Simulation summary

[LDA] ZnPt in #221: density of states within about 0.2 eV of the Fermi level = 0.450 states/eV per atom
[optB88-vdW] ZrVRu2 in #123: density of states within about 0.2 eV of the Fermi level = 1.260 states/eV per atom, mean Fermi velocity = 2.224 10⁵ m/s
[PBEsol] BaLaAuGa in #216: density of states within about 0.2 eV of the Fermi level = 0.712 states/eV per atom, mean Fermi velocity = 4.964 10⁵ m/s, shear modulus (Hill average) = 17.71 GPa, Young's modulus (Hill average) = 47.38 GPa, elastic constant C11 = 66.44 GPa, elastic constant C12 = 39.63 GPa
[SCAN] HfZrCN in #51: density of states within about 0.2 eV of the Fermi level = 0.388 states/eV per atom
[LDA] ZrNbRu in #107, constrained to the TaNbRu lattice: density of states within about 0.2 eV of the Fermi level = 0.486 states/eV per atom, mean Fermi velocity = 5.685 10⁵ m/s
[rev-vdW-DF2] TaC2 in #191: density of states within about 0.2 eV of the Fermi level = 0.456 states/eV per atom, mean Fermi velocity = 7.620 10⁵ m/s
[optB88-vdW] Ag2AsS3 in #44: density of states within about 0.2 eV of the Fermi level = 0.516 states/eV per atom
[AM05+SOC] L21 TiCo2Al: density of states within about 0.2 eV of the Fermi level = 0.631 states/eV per atom, largest spin moment on one atom = 0.475 μB, largest orbital moment on one atom, in size = 0.011 μB [experimental value: ordered moment = 0.35 μB (for Co)]
[r2SCAN] LaYPtCu in #38, constrained to the LaYPtPd lattice: density of states within about 0.2 eV of the Fermi level = 0.747 states/eV per atom, mean Fermi velocity = 4.064 10⁵ m/s, Drude plasma energy (mean over directions) = 4.090 eV, resistivity times mean free path, ρλ (mean over directions) = 13.80 10⁻¹⁶ Ω m²
[PBEsol+SOC] MgScHf in #156: density of states within about 0.2 eV of the Fermi level = 1.002 states/eV per atom, mean Fermi velocity = 1.933 10⁵ m/s
[r2SCAN+rVV10] PdAu5 in Cmmm, on the lattice of NiAu5: density of states within about 0.2 eV of the Fermi level = 0.292 states/eV per atom
[AM05] InSn in #141: density of states within about 0.2 eV of the Fermi level = 0.500 states/eV per atom, mean Fermi velocity = 11.55 10⁵ m/s
[HSE06] Al5N2P2Sb in #160, uniaxial strain ∥ [11-20]: +2.25%: density of states within about 0.2 eV of the Fermi level = 0.128 states/eV per atom, uniaxial stress, positive in tension = 1.917 GPa
[rMS-RPBEl] RuCoNiAl3 in P4mm, +1% biaxial strain in the (110) plane: density of states within about 0.2 eV of the Fermi level = 0.355 states/eV per atom, energy relative to the unstrained cell = 2.939 meV/atom, mean in-plane stress, positive in tension = 3.858 GPa
[WC] RuAg in P4/mmm: density of states within about 0.2 eV of the Fermi level = 1.363 states/eV per atom, mean Fermi velocity = 3.768 10⁵ m/s
[HSE06] CaPtCu2 in #160: density of states within about 0.2 eV of the Fermi level = 0.288 states/eV per atom, mean Fermi velocity = 8.074 10⁵ m/s